Computed values

Compound, Space group, System, Theory, Remark, Highest optical phonon frequency at Γ [cm⁻¹], measured
Ag3As11, "Cm, no. 8", (001) plane strained biaxially by +2%, r2SCAN, without LO-TO splitting, 266, -
ordered GaTe0.5Se0.5, "R3m, no. 160", -, optB88-vdW, without LO-TO splitting, 287, -
3R-NbSe2, -, uniaxial strain ∥ [11-20]: -0.5%, GFN1-xTB (tight binding), doubtful: it relaxed to a cell whose proportions differ from the given one's by over 8%; without LO-TO splitting, 269, -
Al4PbSSb4, "R3m, no. 160", lattice parameters set to CdAl4Sb4S values, PET-OMat-S (machine-learned potential), without LO-TO splitting, 429, -
Ba2IrCu, R3m, at 2 GPa, optB88-vdW, without LO-TO splitting, 194, -
ordered Sn0.5Ge0.125Si0.375, "R3m, no. 160", +4.5% shear deformation between [1-100] and [0001], r2SCAN, without LO-TO splitting, 449, -
PbZn2Te3, Imm2, -, r2SCAN, without LO-TO splitting, 176, -
LaMnSi, "P4/nmm, no. 129", lattice parameters set to LaMnGe values, SevenNet-0 (machine-learned potential), without LO-TO splitting, 302, -
Ta4NiCo, I422, -, SevenNet-l3i5 (machine-learned potential), without LO-TO splitting, 278, -
InGaPSb, Pmm2, -, PBEsol, without LO-TO splitting, 309, -
Br3Ru, "C2/m, no. 12", -, rVV10, without LO-TO splitting, 223, -
SiGe9, I-4m2, +0.8% uniaxial strain along [110], HSE06, without LO-TO splitting, 402, -
GeHfO8Sn2, "Cmmm, no. 65", -, PET-OMAD-S (machine-learned potential), without LO-TO splitting, 768, -
Hf2S6Sn, "P-3m1, no. 164", external pressure of 1 GPa, PET-MAD-S 1.6+D3(BJ) (machine-learned potential), without LO-TO splitting, 372, -
Sn5SSe2Te2, R-3m, -, PBEsol, without LO-TO splitting, 195, -
L21 AlCo2Fe, -, "under uniaxial strain of +1.5% in the [111] direction, other dimensions fixed", EAM (force field), without LO-TO splitting, 337, -
Ba2SiO4, Fddd, -, PBEsol, without LO-TO splitting, 855, "Ba2SiO4 (Pnma): highest zone-centre phonon = 910 cm⁻¹ (powder, Raman)"
AlBiLaO6Ru, "R3, no. 146", external pressure of 3 GPa, SevenNet-0 (machine-learned potential), without LO-TO splitting, 682, -
MgTe, "R3m, no. 160", -, PET-OMAD-S (machine-learned potential), without LO-TO splitting, 264, -
CuRh, "P4/nmm, no. 129", -, PET-OMAD-S (machine-learned potential), without LO-TO splitting, 252, -
NSbTi2, "R3m, no. 160", -, PBEsol, without LO-TO splitting, 563, -
Ag3Pt, "Pm-3m, no. 221", (111) plane strained biaxially by +1%, r2SCAN, without LO-TO splitting, 173, -
ordered CdSn0.5Si0.5As2, "I-42m, no. 121", uniaxial strain ∥ [100]: +1.2%, PBEsol, without LO-TO splitting, 381, -
Cd6SeTe5, "Cm, no. 8", (010) plane strained biaxially by +2.25%, HSE06, without LO-TO splitting, 162, -
BSi2P, I-42d, at 4 GPa, r2SCAN, without LO-TO splitting, 793, -
AuF4Rh, "Cmmm, no. 65", lattice parameters set to AgRhF4 values, HSE06+D3(BJ), without LO-TO splitting, 563, -
WC-type NNb, -, external pressure of 2.5 GPa, r2SCAN, without LO-TO splitting, 543, -
BiSbSe2Te, "P21/m, no. 11", -, rVV10, without LO-TO splitting, 170, "BiSbSe2Te (alloy, R-3m): highest zone-centre phonon = 186.6 cm⁻¹ (5 K, Raman)"
AsBiIn3P, "Imm2, no. 44", -, PET-MAD-S 1.6 (machine-learned potential), without LO-TO splitting, 285, -
KAu2PSe4, I222, at 1.5 GPa, HSE06, without LO-TO splitting, 445, -
CdHg2ZnS4, Cm, -1.5% uniaxial strain along [100], HISS+SOC, without LO-TO splitting, 329, -
hexagonal GaP, -, (10-10) plane strained biaxially by -1.5%, PBEsol, without LO-TO splitting, 380, "unstrained GaP (zincblende, F-43m): highest zone-centre phonon = 365 cm⁻¹ (quoted experimental phonon frequency)"